Computed values

Formula & Space group & System & Functional & Remark & Result & experiment \\
\hline
MoSTe & - & sheet & optB88-vdW & doubtful & electron affinity χ 3.7 eV & - \\
InGaNAs & Pc & 2 + 2 superlattice & MACE-MPA-0 (machine-learned potential) & - & atomic volume 19 Å^3/atom & - \\
Al2SbAs & P-4m2 & (3,3) superlattice & DFT (PBEsol) & - & bulk modulus 62 GPa & - \\
InGaTe2 & - & sheet & PBE+D3(BJ) & - & ΔHf -0.2 eV per atom & - \\
wurtzite ZnTe & P63mc & - & DFT (PBEsol) & - & harmonic average of the effective mass of holes over crystal directions 0.198 mₑ & ZnTe (F-43m): hole mass = 0.65 m_e (298 K) \\
ScInO3 & P6_3/mmc & - & DFT (PBEsol) & - & atomic volume 13 Å^3/atom & - \\
AgCuAl & I4mm & - & DFT (PBE) & - & cell parameter a 3.163 Å; unit-cell edge length c 8.876 Å; calculated density 7.419 g cm⁻³; average nearest-neighbor distance ⟨dNN⟩ 2.624 Å; average distance between Ag and its 14 nearest neighbours 2.880 Å & - \\
In3GaTeSeS2 & P3m1 & (1,1) superlattice & optB86b-vdW & - & electron effective mass m* 0.12 mₑ & - \\
Cd2Hg2S3Se & Pmm2 & 2 + 2 superlattice & Stillinger-Weber (force field) & - & bulk modulus 61 GPa & - \\
CrPI & - & nanosheet & DFT-LDA & doubtful & work function φ 4.3 eV & - \\
NiPdAgSn & P4/mmm & (2,2) superlattice & SevenNet-l3i5 (machine-learned potential) & doubtful: it relaxed to a cell whose proportions differ from the given one's by over 8% & VRH shear modulus G 27.41 GPa; Hill-averaged Young's modulus 76.81 GPa & - \\
wurtzite AlAs & P63mc & - & DFT (PBE) & doubtful & electron effective mass m* 0.19 mₑ & AlAs (zinc blende, F-43m): electron mass = 0.71 m_e (density-of-states) \\
AgCuNiIn & P4/mmm & 1 + 1 superlattice & MACE-MPA-0 (machine-learned potential) & - & atomic volume 15 Å^3/atom & - \\
HfGeSi4C6 & P3m1 & 2 + 2 superlattice & hybrid DFT (HSE06) & - & calculated band-gap energy 1.2 eV & - \\
NbW & P4/mmm & (3,3) superlattice & PW91 & - & average DOS within approximately ±0.4 eV of the Fermi level 0.664 states/eV per atom & - \\
SnSeTe & - & nanosheet, 180°-twisted bilayer, Te-on-Se stacking & DFT-LDA & doubtful & work function φ 5.3 eV & - \\
vanadium(IV) sulfide & - & nanosheet, double layer, interlayer rotation 180°, S–S eclipsed across the interface & DFT (PBEsol) & - & net magnetic moment μ 0.2 μB/atom & - \\
AuPbO2 & P6_3/mmc & - & DFT (PBE) & - & average DOS within approximately ±0.4 eV of the Fermi level 0.360 states/eV per atom & - \\
CrNiAs & Pmm2 & - & PET-OMat-S (machine-learned potential) & - & bulk modulus 96 GPa & - \\
CoPd & P-3m1 & 2 + 2 superlattice & DFT (PBEsol) & - & calculated density 10.82 g cm⁻³; average nearest-neighbor distance ⟨dNN⟩ 2.490 Å; cell parameter a 2.642 Å; unit-cell edge length c 8.400 Å; average distance between Co and its 12 nearest neighbours 2.566 Å; average distance between Pd and its 12 nearest neighbours 2.673 Å & - \\
InGaS2 & - & sheet, two layers, turned 180°, S over a hollow & DFT-LDA & doubtful & electron affinity χ 5.1 eV & - \\
HfSnO4 & P2_1/c & - & DFT (PBE) & - & ΔHf -2.5 eV per atom & - \\
MnFePtNi & P4mm & - & r2SCAN+rVV10 & - & net magnetic moment μ 2.0 μB/atom & - \\
indium(II) selenide & - & nanosheet, bilayer, 0° twist, Se at the hollow site & r2SCAN+rVV10 & - & electron affinity χ 4.4 eV & - \\
HfMoCN & P3m1 & (1,1) superlattice & DFT-LDA & doubtful: it includes the strain energy of another functional's geometry & ΔHf -0.7 eV per atom & - \\
Mg2SeS & P4/mmm & (3,3) superlattice & DFT (r2SCAN) & - & calculated band-gap energy 2.8 eV & - \\
indium monobromide & Cmcm & - & PET-OMat-S+D3(BJ) (machine-learned potential) & - & atomic volume 31 Å^3/atom & volume = 32.67 Å³/atom (diffraction) \\
Sn2S2SeTe & P3m1 & - & PBE+D3(BJ) & - & average DOS within approximately ±0.4 eV of the Fermi level 0.260 states/eV per atom & - \\
GaNiZn2Sb2 & P-4m2 & (1,1) superlattice & DFT-LDA & - & calculated band-gap energy 0.0 eV & - \\
W2SiGe & Pmm2 & - & DFT (PBE) & - & average DOS within approximately ±0.4 eV of the Fermi level 0.362 states/eV per atom & - \\
Ba2SnGeO6 & P4/mmm & (1,1) superlattice & MACE-MPA-0 (machine-learned potential) & - & ΔHf -2.3 eV per atom & - \\
WSSe & - & sheet, two layers, turned 180°, S over Se & hybrid DFT (HSE06) & - & calculated band-gap energy 1.7 eV & - \\